First-principles data

Within r²SCAN, CdSc2S4 (P-42m) is found to have an E_f of -1.59 eV atom⁻¹.
NaCaLaCl6 (P3) was studied in HISS, where its stiffness matrix element C33 equals 61.99 GPa, its stiffness matrix element C44 equals 24.30 GPa, its Poisson's ratio (Voigt–Reuss–Hill average) equals 0.302, its polycrystalline longitudinal sound velocity equals 4.568 km/s, its transverse sound velocity v_t of the polycrystalline aggregate equals 2.434 km/s and its θ_D from the mean sound velocity equals 282.1 K.
Within PET-OMAD-S (machine-learned potential), NbW2Mo5 (I4/mmm) (remark: without LO-TO splitting) is found to have a highest phonon wavenumber at q = 0 (without LO–TO splitting) of 270 cm-1.
Within HSE, CeAg2Ga (Fm-3m) is found to have a wavenumber of the lowest-lying optical phonon at the Brillouin zone centre (negative if imaginary) of 86.34 cm-1.
Nb4Al3 (P6/mmm) was studied in PET-MAD-S 1.6 (machine-learned potential), where its bulk modulus equals 150 GPa.
Within r²SCAN, V4NbC4 (I4/m) is found to have a crystallographic density D_x of 6.154 g/cc, a ⟨d_NN⟩ of 1.983 Å, a unit-cell parameter a of 6.728 Å, a cell parameter along the c axis of 4.109 Å and a mean bond length between the Nb site and its 4 nearest neighbours of 2.168 Å.
BeZn2HgTe4 (P-42m) was studied in PET-OMat-S (machine-learned potential), where its wavenumber of the lowest-lying optical phonon at the Brillouin zone centre (negative if imaginary) equals 35.25 cm-1.
ordered ZnSe0.75Te0.25 (Cm) was studied in HSE, where its unit-cell parameter a equals 15.24 Å, its length of lattice vector b equals 4.109 Å, its cell parameter along the c axis equals 7.106 Å, its crystallographic density D_x equals 5.282 g/cc, its ⟨d_NN⟩ equals 2.493 Å and its β angle of the conventional unit cell equals 117.8 °.
In2Al4P3Sb3 (P3m1) was studied in BEEF-vdW, where its average volume per atom equals 27.4 Å^3/atom.
Within r²SCAN, CaSrGaSi (Amm2) (remark: doubtful) is found to have an average electron speed at the Fermi level of 4.075 10⁵ m/s.
Li5HF4 (R-3m) (+3% biaxial strain in the (0001) plane, other dimensions held) was studied in r²SCAN+rVV10, where its strain energy per atom equals 7.495 meV atom⁻¹ and its average in-plane stress (σ_xx + σ_yy)/2 (tensile > 0) equals 4.750 GPa.
Ag2SbGaO4 (P-3m1) was studied in HSE, where its stiffness matrix element C33 equals 344.8 GPa, its stiffness matrix element C44 equals 11.94 GPa, its Poisson's ratio (Voigt–Reuss–Hill average) equals 0.392, its polycrystalline longitudinal sound velocity equals 4.648 km/s, its transverse sound velocity v_t of the polycrystalline aggregate equals 1.958 km/s and its θ_D from the mean sound velocity equals 271.7 K.
Within rev-vdW-DF2, MgLaAu2Zn2 (P-3m1) is found to have an E_f of -0.58 eV atom⁻¹.
Ba2AgN (R3m) was studied in GGA-PBEsol, where its average volume per atom equals 27.8 Å^3/atom.
Na4CuI5 (Immm) was studied in r²SCAN (remark: without LO-TO splitting), where its highest phonon wavenumber at q = 0 (without LO–TO splitting) equals 176 cm-1.
rock-salt GaTe (Fm-3m) (+0.75% biaxial strain in the (001) plane) was studied in optPBE-vdW (remark: without LO-TO splitting), where its highest phonon wavenumber at q = 0 (without LO–TO splitting) equals 80 cm-1. Experiment gives unstrained GaTe (C2/m) a highest zone-centre phonon of 284 cm⁻¹ (Raman scattering).